Calculated properties

compound, space group, system, method, remark, highest-frequency Γ mode without LO–TO splitting [cm-1], experiment
Ca4Cd2SbAsBi2, Cm, in the unit cell of Ca4Zn2SbAsBi2, r2SCAN, without LO-TO splitting, 248, -
W4ZrSc, F-43m, -, r2SCAN, without LO-TO splitting, 251, -
Al4Cu, R-3m, -, PET-OMat-S (machine-learned potential), without LO-TO splitting, 322, -
GeSi6C, R3m, -, r2SCAN, without LO-TO splitting, 743, -
zinc blende ZnSe, F-43m, uniaxial strain ∥ [110]: +1.5%, r2SCAN, without LO-TO splitting, 204, "unstrained ZnSe (zinc blende, F-43m): highest zone-centre phonon 205 cm⁻¹ (powder, 300 K, Raman scattering)"
Al2Ru3W, P4/mmm, -, PBEsol, without LO-TO splitting, 364, -
TiGeO4, I-4m2, -, r2SCAN+D3(BJ)-ATM, without LO-TO splitting, 767, -
CdY2Ag, P4/mmm, -, HSE06, without LO-TO splitting, 150, -
SrGeF6, Fm-3m, "ε_biax = +2.4% in the (111) plane, all other strains zero", r2SCAN, without LO-TO splitting, 632, -
GaIn5AsPSb4, Cm, "+1% strain along the [100] axis, no transverse cell relaxation", PBEsol, without LO-TO splitting, 288, -
PbTlTeCl, R3m, -, PET-OMAD-S (machine-learned potential), without LO-TO splitting, 130, -
Ru2LaSb2, I4/mmm, -, r2SCAN, without LO-TO splitting, 248, -
FeIn, P4/mmm, -, AM05, without LO-TO splitting, 216, -
In4CuNi, P4/mmm, in the unit cell of NiAgIn4, r2SCAN, without LO-TO splitting, 163, -
Co8Pd, I4/mmm, (001)-plane biaxial strain: +3%, SevenNet-0 (machine-learned potential), without LO-TO splitting, 255, -
Zr4AlSiN2, P-6m2, -, PET-MAD-S 1.6 (machine-learned potential), without LO-TO splitting, 499, -
rhombohedral BiBaO3, -, (11-20)-plane biaxial strain: +0.75%, r2SCAN, "doubtful: the cells may differ in a second way, such as a distortion that only some of them made, so their differences needn't come from the stated change; without LO-TO splitting", 513, "unstrained BiBaO3 (breathing-distorted perovskite, C2/m): highest zone-centre phonon 565 cm⁻¹ (Raman scattering)"
In2Cu2B, Immm, -, PBEsol, without LO-TO splitting, 462, -
CaIrGe2, R-3m, on the lattice of SrIrGe2, MACE-MPA-0 (machine-learned potential), without LO-TO splitting, 161, -
Au8MnTiSc2, I4/mmm, -, PET-OMat-S (machine-learned potential), without LO-TO splitting, 240, -
LaCaBa10, I4/mmm, (100)-plane biaxial strain: +2%, PBEsol, without LO-TO splitting, 116, -
Ti3Pt, Pm-3n, -, MEAM (force field), without LO-TO splitting, 372, -
Sn3NiBa, I4mm, (001)-plane biaxial strain: -2%, r2SCAN, without LO-TO splitting, 196, -
CsH2I, Pmmn, -, optB88-vdW, without LO-TO splitting, 4260, -